At the DFT-PBEsol level, Zn<sub>2</sub>CdS<sub>3</sub> (space group P6<sub>3</sub>mc, #186) shows a volume per atom of 20.9 Å³ per atom.

At the AM05 level, PbBi<sub>3</sub> (space group Cm, #8) shows a density of states within about 0.2 eV of the Fermi energy of 0.629 states/eV per atom.

According to SevenNet-0 (machine-learned potential), Co4HfZrSi4 (space group C2/m) (remark: without LO-TO splitting) has a highest optical phonon frequency at Γ of 461 cm^-1.

According to DFT-PBE, ZnTiPt2 (space group Fm-3m) has a ΔH<sub>f</sub> of -0.74 eV/atom.

At the AM05 level, ThCr2Si2-type Co<sub>2</sub>BaAs<sub>2</sub> shows a net magnetization of 0.21 μ_B/atom.

According to revPBE, silicon carbide (space group P-6m2, #187) has a density of states within about 0.2 eV of the Fermi energy of 0.285 states/eV per atom and an average Fermi velocity of 10.84 10⁵ m/s.

At the MACE-MPA-0 (machine-learned potential) level, RhCoAl4 (space group P4/mmm) (remark: without LO-TO splitting) shows a highest optical phonon frequency at Γ of 362 cm^-1.

According to DFT (LDA), Ni<sub>4</sub>Ti<sub>4</sub>GeSi<sub>3</sub> (space group Pm, #6) (+2.25% shear deformation between [010] and [001]) has a density of states within about 0.4 eV of the Fermi energy of 0.504 states/eV per atom, a strain energy per atom of 2.347 meV per atom and a shear stress of 2.666 GPa.

At the DFT-PBEsol level, low quartz (silica) (remark: without LO-TO splitting) shows a highest optical phonon frequency at Γ of 1140 cm^-1. Experiment gives it a highest zone-centre phonon of 1157 cm⁻¹ (1.5 K, infrared reflectivity fit).

At the DFT-PBEsol level, B20 NiSi (space group P213) (+2% uniaxial strain along [001]) shows a density of states within about 0.2 eV of the Fermi energy of 0.331 states/eV per atom, a strain energy per atom of 1.332 meV per atom and a uniaxial normal stress (compression negative) of 1.786 GPa.

At the DFT-PBEsol level, MoNb (space group Pm-3m, #221) shows an incompressibility of 234 GPa.

At the CHGNet 0.3.0 (machine-learned potential) level, β-Cu2P2O7 (space group C2/m) (-1% biaxial strain in the (100) plane) (remark: not the ground state) shows a volume per atom of 11.3 Å³ per atom. As measured, unstrained Cu2P2O7 (C2/m) has a volume of 10.91 Å³/atom (diffraction).

According to DFT (LDA), zirconium silicon telluride (space group P4/nmm, #129) (remark: doubtful: it relaxed to a cell whose proportions differ from the given one's by over 8%) has a volume per atom of 20.8 Å³ per atom. In the lab, it shows a volume of 21.66 Å³/atom (295 K, diffraction).

According to DFT-r2SCAN, GaAuSSe (space group P3m1, #156) has a density of states within about 0.2 eV of the Fermi energy of 0.175 states/eV per atom and an average Fermi velocity of 3.094 10⁵ m/s.

According to HSE06@PBE, octalithium plumbate (space group R-3, #148) (-3% biaxial strain in (11-20), no Poisson relaxation) has a calculated E<sub>g</sub> of 4.39 eV.

At the DFT-PBEsol level, Zn<sub>2</sub>CdMgO<sub>4</sub> (space group R3m, #160) shows a cell parameter a of 3.291 Å, a c-axis lattice parameter of 32.85 Å, a ρ<sub>calc</sub> of 5.359 g/cc and a mean NN distance of 1.988 Å.

At the HSE06@PBE level, hexagonal perovskite cesium magnesium chloride (-3.6% biaxial strain parallel to (0001)) shows a calculated direct gap E<sub>g</sub>,dir of 6.646 eV. Experiment gives unstrained CsMgCl3 (P63/mmc) a band gap of 8.5 eV.

At the DFT-PBEsol level, gamma-dicalcium silicate (-1.5% biaxial strain parallel to (001)) shows a calculated direct gap E<sub>g</sub>,dir of 4.420 eV.

According to revPBE, BiRbO<sub>2</sub> (space group C2/c, #15) (remark: doubtful: it includes the strain energy of another functional's geometry) has a ΔH<sub>f</sub> of -1.25 eV/atom.

According to DFT (LDA), W<sub>2</sub>SSe<sub>2</sub>Te (space group P3m1, #156) (P3m1 ordering, 5% unlike pairs) (remark: doubtful: it includes the strain energy of another functional's geometry) has an E<sub>rel</sub> (reference: P3m1 ordering, 0% unlike pairs) of 0.749 meV per atom.

At the HSEsol level, sulvanite copper niobium sulfide (+1% axial strain in the [001] direction) shows a calculated direct gap E<sub>g</sub>,dir of 3.147 eV.

According to DFT-PBE, MoTaC<sub>2</sub> (space group R-3m, #166) has a density of states within about 0.2 eV of the Fermi energy of 0.438 states/eV per atom and an average Fermi velocity of 5.861 10⁵ m/s.

At the PBE0@PBE level, altaite (lead telluride) (+0.5% biaxial strain parallel to (001)) shows a calculated E<sub>g</sub> of 1.61 eV. Experiment gives unstrained PbTe (Fm-3m) a band gap of 0.3 eV (approximate).

According to DFT-HSE06, a sheet of MnBi2S2Te2 (remark: doubtful) has an E<sub>vac</sub> − E<sub>CBM</sub> of 3.68 eV.

At the DFT-PBE level, NbZr<sub>3</sub>N<sub>4</sub> (space group P-6m2, #187) shows a density of states within about 0.2 eV of the Fermi energy of 0.387 states/eV per atom.

At the DFT-PBE level, Ti<sub>3</sub>PbSr<sub>2</sub>O<sub>9</sub> (space group P4/mmm, #123) (-0.5% biaxial strain parallel to (001)) shows a volume per atom of 12.3 Å³ per atom.

According to revPBE, SnBaS<sub>3</sub> (space group P6<sub>3</sub>/mmc, #194) (remark: without LO-TO splitting) has a highest optical phonon frequency at Γ of 321 cm^-1.

According to PET-OMAD-S (machine-learned potential), β′-ZnCu (external pressure of 7.5 GPa) (remark: without LO-TO splitting) has a highest optical phonon frequency at Γ of 231 cm^-1.

According to DFT-PBEsol, PbMg (space group Pmma, #51) has a volume per atom of 25.2 Å³ per atom.

At the DFT-PBEsol level, LiRhPtBi (space group F-43m) (remark: doubtful: the average over energy may be far from the value at the Fermi level itself, and can even change the other way) shows a density of states within about 0.2 eV of the Fermi energy of 0.882 states/eV per atom.

According to DFT-PBE, YScAl2N4 (space group Pmm2) has a hole effective mass (harmonic mean over directions) of 0.420 mₑ.

At the DFT-PBE level, Cr<sub>2</sub>YLaO<sub>6</sub> (space group R3, #146) (remark: doubtful) shows a m<sub>e</sub>* of 0.97 mₑ.